| Formula | Symmetry | System | Method | Atomic volume [Å³ per atom] | experimental value |
|---|---|---|---|---|---|
| zinc-blende gallium nitride | F-43m | -2% biaxial strain in the (110) plane | GFN1-xTB (tight binding) | 12.6 | unstrained GaN (P63mc): volume 11.52 Å³/atom (diffraction) |
| Ca6Mg2O | Fm-3m | - | LDA | 27.6 | - |
| CsBaBr3 | Pnma | - | HISS | 41.8 | - |
| ZrPd2Ga | Fm-3m | - | PET-OMAD-S (machine-learned potential) | 16.1 | - |
| ordered InAs0.8Sb0.2 | R3m | at 1.5 GPa | vdW-DF-C09 | 29.3 | - |
| PtAu | P63/mmc | - | r2SCAN | 16.3 | - |
| tungsten monosulfide | I41md | - | optB86b-vdW | 14.5 | - |
| Ge2Se | P21/m | - | rVV10 | 25.9 | - |
| CaTlSeCl | R3m | - | LDA | 27.6 | - |
| ZnNi2In | P4/mmm | - | HSEsol | 13.1 | - |
| RbAgC2 | P4/mmm | - | r2SCAN | 26.8 | - |
| L12 ZrIr3 | - | - | LDA | 14.8 | volume 15.29 Å³/atom (diffraction) |
| ScTiCuGa | P4mm | - | r2SCAN | 16.3 | - |
| In4GaP2Sb3 | R3m | +0.8% biaxial strain in the (0001) plane | PBEsol | 29.9 | - |
| B5P3AsSb | R3m | - | PBEsol | 13.1 | - |
| Ba2AgO2F | R-3m | - | optB86b-vdW | 22.3 | - |
| cesium hexachloroniobate(V) | R-3m | - | PBEsol | 31.6 | - |
| TaMo2Si2C5 | P3m1 | - | vdW-DF-cx | 12.1 | - |
| TaNbMoPd | F-43m | - | r2SCAN | 16.6 | - |
| ScHf2N3 | P-3m1 | - | r2SCAN | 11.5 | - |
| In3AlSbAs3 | Pmm2 | at 2 GPa | PET-OMat-S (machine-learned potential) | 28.6 | - |
| ordered Hf0.75Ti0.25O2 | C2/m | -0.8% biaxial strain in the (001) plane | vdW-DF | 12.4 | - |
| Ag5In | R32 | - | r2SCAN-L | 18.4 | - |
| Ca2Co4B4ON | Cmmm | +1.2% uniaxial strain along [100] | PBEsol | 10.2 | - |
| TiAg4Al | Cmmm | - | PBEsol | 16.1 | - |
| potassium cuprate(III) | Cmcm | - | PBEsol+D3(BJ) | 16.2 | volume 17.33 Å³/atom (diffraction) |
| ZrN | P63/mmc | - | SCAN | 12.0 | ZrN (Fm-3m): volume 11.99 Å³/atom (diffraction) |
| gallium(III) telluride | I41md | - | LDA | 33.5 | - |
| BaScPd2Ga2 | P-3m1 | - | r2SCAN | 22.2 | - |
| Ca2AgInTe4 | I-42m | - | LDA | 36.5 | - |
| Au5AgGa | P4/mmm | - | PET-OMAD-S (machine-learned potential) | 17.5 | - |
| Pt4Hg | R-3m | - | PET-OMAD-S (machine-learned potential) | 15.8 | - |